Computed values

With PBEsol+D3(BJ), we obtain for LiN3 in R-3m a ΔH$_f$ of -0.28 eV/atom. Measurements on LiN3 (C2/m) find a formation enthalpy of 10.8 kJ/mol (298 K).
Calculations on PbBrI in R-3m (at 3 GPa) with HSE06+D3 (remark: without LO-TO splitting) yield a top zone-centre optical mode of 151 cm⁻¹.
Calculations on TiW$_3$B$_4$ in Pmm2 with GAM yield a V/N of 10.0 Å³/atom.
Calculations on Ca5MgSSe5 in Cm with HSE06 yield a V/N of 24.8 Å³/atom.
With PET-OMAD-S+D3(BJ) (machine-learned potential), we obtain for AgIn3Sb2Te2 in P-4m2 (remark: without LO-TO splitting) a top zone-centre optical mode of 188 cm⁻¹.
With PBEsol, we obtain for Y$_3$Sc$_3$RhSi$_2$ in P$\bar{6}$2m a cell parameter a of 7.392 angstrom, a unit cell dimension c of 4.139 angstrom, a mass per unit volume of 4.753 g/cm³ and a mean nearest-neighbour distance of 2.865 angstrom.
Calculations on Ag2InBS4 in I-4 (+3% biaxial strain in the (001) plane, other dimensions held) with r2SCAN+D3(BJ) yield a ΔE vs. the undeformed cell of 17.13 meV atom⁻¹ and an average in-plane stress (tensile positive) of 4.281 GPa.
Calculations on K$_2$TeCl$_4$I$_2$ in I4/m with r2SCAN-L yield a computed minimum direct band gap of 2.280 eV.
With PBEsol, we obtain for TiRhPtAu in Pmmm a softest optical mode frequency at q = 0 (negative if unstable) of 97.42 cm⁻¹.
Calculations on Mg$_2$Ge$_2$PN$_3$ in C2 with r²SCAN yield a compression modulus of 125 GPa.
Calculations on Ag$_3$AuTeSe in Cm with r2SCAN+D3(BJ) yield an avg. distance from Ag to its 6 NNs of 2.821 angstrom and an avg. distance from Au to its 6 NNs of 2.779 angstrom.
With LDA, we obtain for hcp Ag in P63/mmc (+2% biaxial strain in the (11-20) plane) a V/N of 16.5 Å³/atom. In the lab, unstrained Ag (P63/mmc) shows a volume of 17.81 Å³/atom (diffraction).
Calculations on ZnCuSi in F$\bar{4}$3m with HSE06 yield a DOS near E$_F$ (about ±0.2 eV) of 0.259 states/eV per atom and an average Fermi velocity of 12.26 10⁵ m/s.
Calculations on SrZnGa$_4$ in P6/mmm with HISS yield a softest optical mode frequency at q = 0 (negative if unstable) of 38.15 cm⁻¹.
With SOGGA11, we obtain for AlInN2 in P-4m2 (remark: doubtful) an average electronic part of the relative permittivity of 6.103 and a static refractive index n(0) averaged over directions of 2.470.
Calculations on wurtzite ZnSe in P63mc (-0.5% uniaxial strain along [11-20]) with rMS-RPBEl yield a V/N of 23.4 Å³/atom. Measurements on unstrained ZnSe (P63mc) find a volume of 22.39 Å³/atom (diffraction).
Calculations on Sr$_2$Ni$_2$OSe$_2$F$_2$ in I4/mmm (pressurized to 12 GPa) with HSE06 yield a computed VBM–CBM gap of 0.00 eV.
Calculations on TlNbOBr$_4$ in C2 with r2SCAN+rVV10 yield a softest optical mode frequency at q = 0 (negative if unstable) of 30.13 cm⁻¹.
Calculations on HfPt4Se9Te in P3m1 with rVV10 yield a softest optical mode frequency at q = 0 (negative if unstable) of 17.14 cm⁻¹.
With PET-OMAD-S (machine-learned potential), we obtain for KNaIn2I4 in P2/m a ΔH$_f$ of -0.98 eV/atom.
Calculations on Ga$_5$P$_3$Sb$_2$ in R3m (-0.8% axial strain in the [11$\bar{2}$0] direction) with SevenNet-0 (machine-learned potential) yield a ΔE vs. the undeformed cell of 0.285 meV atom⁻¹ and an applied uniaxial stress (σ > 0 for tension) of -0.466 GPa.
With PBEsol on HSE06 bands with spin–orbit coupling, we obtain for LiCdSb in P6$_3$mc a directionally averaged electron mobility at 300 K of 3559 cm²/(V s), an electron mobility in the ab plane at 300 K of 2928 cm²/(V s), a c-axis electron mobility μ$_n$ (300 K) of 4823 cm²/(V s), a one-third of the trace of the hole mobility tensor at 300 K of 517.0 cm²/(V s), a basal-plane μ$_p$ at 300 K of 241.3 cm²/(V s) and a hole mobility along the c axis at 300 K of 1068 cm²/(V s).
Calculations on HfZr3STe7 in P3m1 with rVV10 yield a softest optical mode frequency at q = 0 (negative if unstable) of 15.26 cm⁻¹.
Calculations on HfZrO$_4$ in Pc (+1% biaxial strain in (001), no Poisson relaxation) with HSE06 yield a computed VBM–CBM gap of 5.50 eV.